{"formula": "rhombohedral cadmium sulfide CdS", "sg": "R3m, no. 160", "case": "+1.5% biaxial strain parallel to (0001)", "xc": "LDA", "mean atomic volume [Å³ per atom]": 24.4, "measured": "unstrained CdS (F-43m): volume = 24.81 Å³/atom (diffraction)"}
{"formula": "rhombohedral BiAlO3", "sg": "R3c, no. 161", "xc": "HSE06", "mean atomic volume [Å³ per atom]": 11.1}
{"formula": "cubic lithium barium ruthenium oxide LiBa2RuO6", "sg": "Fm-3m, no. 225", "xc": "r2SCAN+rVV10", "mean atomic volume [Å³ per atom]": 12.8}
{"formula": "monoclinic indium selenide InSe", "sg": "C2/m, no. 12", "xc": "PET-MAD-S 1.6+D3(BJ) (machine-learned potential)", "mean atomic volume [Å³ per atom]": 26.9}
{"formula": "monoclinic CoPtCu10 intermetallic", "sg": "C2/m, no. 12", "xc": "PET-OMat-S (machine-learned potential)", "mean atomic volume [Å³ per atom]": 12.1}
{"formula": "CaRhNi", "sg": "Imma", "xc": "MS0", "mean atomic volume [Å³ per atom]": 16.3}
{"formula": "tetragonal PbZn4SSe4", "sg": "I-4m2, no. 119", "xc": "PBEsol", "mean atomic volume [Å³ per atom]": 24.3}
{"formula": "orthorhombic Zr2CSi", "sg": "Pmn21, no. 31", "xc": "PBEsol", "mean atomic volume [Å³ per atom]": 15.1}
{"formula": "Na2Ga2O2SSe", "sg": "Pm", "xc": "r²SCAN", "mean atomic volume [Å³ per atom]": 19.1}
{"formula": "hexagonal LiIBr2", "sg": "P63/mmc, no. 194", "xc": "r²SCAN", "mean atomic volume [Å³ per atom]": 31.5}
{"formula": "monoclinic Cd2MnI5Cl", "sg": "Cm, no. 8", "xc": "LDA", "mean atomic volume [Å³ per atom]": 29.9}
{"formula": "tetragonal W5Cr intermetallic", "sg": "P4/mmm, no. 123", "xc": "r2SCAN+rVV10", "mean atomic volume [Å³ per atom]": 15.1}
{"formula": "hexagonal gallium aluminum antimonide Ga2AlSb3", "sg": "P63mc, no. 186", "xc": "r²SCAN", "mean atomic volume [Å³ per atom]": 29.0}
{"formula": "rhombohedral CdAl4P4Te", "sg": "R3m, no. 160", "case": "-1% uniaxial strain parallel to [11-20]", "xc": "HISS", "mean atomic volume [Å³ per atom]": 22.4}
{"formula": "PbO2", "sg": "C2/m", "case": "+2% uniaxial strain along [010]", "xc": "HSE06", "mean atomic volume [Å³ per atom]": 14.7, "measured": "unstrained PbO2 (P42/mnm): volume = 13.88 Å³/atom (diffraction)"}
{"formula": "CsRbSeF6", "sg": "P3m1", "xc": "PBEsol", "mean atomic volume [Å³ per atom]": 17.9}
{"formula": "LaRhBN", "sg": "P4/nmm", "xc": "PBEsol", "mean atomic volume [Å³ per atom]": 13.7}
{"formula": "Ca2Sn3O8", "sg": "C2/m", "case": "-2% uniaxial strain along [010]", "xc": "PET-OMAD-S (machine-learned potential)", "mean atomic volume [Å³ per atom]": 13.7}
{"formula": "tetragonal TaSc2Ru3 intermetallic", "sg": "P4/mmm, no. 123", "xc": "r²SCAN", "mean atomic volume [Å³ per atom]": 16.1}
{"formula": "Mo3W", "sg": "Pm-3n", "xc": "HSE06", "mean atomic volume [Å³ per atom]": 15.8}
{"formula": "monoclinic ordered GeS1.5Te0.5", "sg": "Pm, no. 6", "xc": "rVV10", "mean atomic volume [Å³ per atom]": 23.1}
{"formula": "L12 MnNi3", "case": "+1% uniaxial strain parallel to [001]", "xc": "TM", "mean atomic volume [Å³ per atom]": 11.0, "measured": "unstrained MnNi3 (Pm-3m): volume = 11.60 Å³/atom (diffraction)"}
{"formula": "orthorhombic ordered ZrTe0.5S0.5", "sg": "Pmc21, no. 26", "xc": "r2SCAN+SOC", "mean atomic volume [Å³ per atom]": 22.6}
{"formula": "La2NbAsO8", "sg": "I-4m2", "xc": "MACE-MPA-0+D3(BJ) (machine-learned potential)", "mean atomic volume [Å³ per atom]": 15.9}
{"formula": "cubic Nb3Au intermetallic", "sg": "Pm-3n, no. 223", "case": "-0.5% biaxial strain parallel to (110)", "xc": "vdW-DF3-opt2", "mean atomic volume [Å³ per atom]": 17.5, "measured": "unstrained Nb3Au (Pm-3n): volume = 17.66 Å³/atom (diffraction)"}
{"formula": "Cd3Zn5O8", "sg": "P3m1", "xc": "r²SCAN", "mean atomic volume [Å³ per atom]": 13.3}
{"formula": "rhombohedral ordered Mg0.4Zn0.6S0.2Te0.8", "sg": "R3m, no. 160", "case": "+1% biaxial strain parallel to (11-20)", "xc": "r²SCAN", "mean atomic volume [Å³ per atom]": 28.7}
{"formula": "tetragonal HfAuAg2 intermetallic", "sg": "I4/mmm, no. 139", "xc": "HISS", "mean atomic volume [Å³ per atom]": 18.0}
{"formula": "famatinite Cu3SbS4", "sg": "I-42m, no. 121", "case": "-2% uniaxial strain parallel to [100]", "xc": "r2SCAN+D3(BJ)+SOC", "mean atomic volume [Å³ per atom]": 18.9, "measured": "unstrained Cu3SbS4 (I-42m): volume = 19.55 Å³/atom (diffraction)"}
{"formula": "hexagonal HfCu2 intermetallic", "sg": "P6/mmm, no. 191", "case": "+2.25% biaxial strain parallel to (0001)", "xc": "HSEsol", "mean atomic volume [Å³ per atom]": 15.1}
{"formula": "Ga3AlAs3N", "sg": "Pmm2", "xc": "PBEsol", "mean atomic volume [Å³ per atom]": 19.0}
{"formula": "Al2In2P3As", "sg": "P3m1", "xc": "PBEsol", "mean atomic volume [Å³ per atom]": 23.4}